Compound	Symmetry	Case	experimental value	Theory	Result
TaWMo2N2	P21/m	[100] axis strained uniaxially by +3%	-	PBEsol	V/N 12 Å^3/atom
Zn3SSe2	I-4m2	-2% uniaxial strain along [001]	-	PBEsol	mean transverse strain ε_trans 0.765 %
MoN	P63/mmc	-	-	r²SCAN	N(E) within ~0.2 eV of E_F 0.368 states/eV per atom
Heusler LiAg2In	Fm-3m	-	-	RPBE	N(E) within ~0.2 eV of E_F 0.280 states/eV per atom; mean carrier speed at the Fermi energy 12.42 10⁵ m/s
Li6CdCl8	Fm-3m	-	-	PBE	conduction-band effective mass 0.49 m_0
BN	F-43m	[111] axis strained uniaxially by +1.5%	-	PBEsol	lowest zone-centre optic mode frequency (negative when imaginary) 1005 cm-1
YLuCl6	-	2D sheet, both in-plane lattice constants changed by +3%	-	PBEsol	avg. NN distance r_NN 2.598 Å; geometric thickness (center to center of the outermost atoms) 2.933 Å; minimum first-shell distance around Cl 2.591 Å; longest Cl–neighbour distance in the first coordination sphere 2.644 Å
wurtzite H4NF	-	-	volume 10.17 Å³/atom (diffraction)	CHGNet 0.3.0+D3(BJ) (machine-learned potential)	V/N 10 Å^3/atom